Calculated properties

r2SCAN+rVV10 run on Pb3SbF9 (P4/nmm) finished: volume = 16.0 Å³ per atom
r2SCAN run on ordered Ga₀.₂Al₀.₈N (R3m, #160) finished: volume = 10.6 Å³ per atom
r2SCAN+rVV10 run on MgInAlTe4 (I-4) finished: volume = 33.5 Å³ per atom
r2SCANh run on HgTi2O5 (P-1) finished: volume = 19.2 Å³ per atom
r2SCAN run on Pd2TiO6 (Pnnm) finished: volume = 10.5 Å³ per atom
r2SCAN+D4 run on GeSe (germanium selenide) (Cmcm, #63) finished: volume = 26.5 Å³ per atom [lab value: GeSe (Pnma): volume 22.57 Å³/atom (diffraction)]
r2SCAN run on Zr3B4N (P-6m2) finished: volume = 10.7 Å³ per atom
PBEsol run on CsBa2Bi2O7 (I4/mmm) finished: volume = 17.2 Å³ per atom
HSE06 run on BaPo (barium polonide) (Fm-3m, #225) finished: volume = 46.4 Å³ per atom
PBEsol run on NaLa2Si2SBr (R3m) finished: volume = 24.0 Å³ per atom
r2SCAN run on Ta₃CuO₈ (P2₁/c, #14) finished: volume = 12.1 Å³ per atom
r2SCAN run on TbGeH2 (Cmcm) finished: volume = 12.6 Å³ per atom
r2SCAN+U+rVV10 run on delafossite CuCoO2 (R-3m) finished: volume = 9.7 Å³ per atom [lab value: volume 10.05 Å³/atom (diffraction)]
r2SCAN run on TiMgAs₂O₈ (Cmm2, #35) finished: volume = 9.7 Å³ per atom
r2SCAN+rVV10 run on HgCuAgGeSe₄ (I-4, #82) finished: volume = 24.4 Å³ per atom
r2SCAN run on In₈Au₅Cs₂ (R-3m, #166) finished: volume = 29.8 Å³ per atom
optB86b-vdW run on SiTeS (P2₁/c, #14) finished: volume = 28.8 Å³ per atom
r2SCAN+rVV10 run on ordered K₀.₅Na₀.₅TaO₃ (R3, #146) finished: volume = 12.4 Å³ per atom
r2SCAN run on Mg₇B₁₀O₂ (R-3m, #166) finished: volume = 9.5 Å³ per atom
r2SCAN run on CuCo₉Cs₅As₁₀ (P-1, #2) finished: volume = 22.3 Å³ per atom
r2SCAN run on Re₂MoCa₂O₁₂ (C2/c, #15) finished: volume = 14.3 Å³ per atom
r2SCAN run on Cd₂NbTi (P4mm, #99) finished: volume = 18.9 Å³ per atom
r2SCAN run on Mg₂Si₅O₁₂ (P2/c, #13) finished: volume = 11.3 Å³ per atom
HSE06 run on ilmenite-type ZnGeO3 (R-3) finished: volume = 9.9 Å³ per atom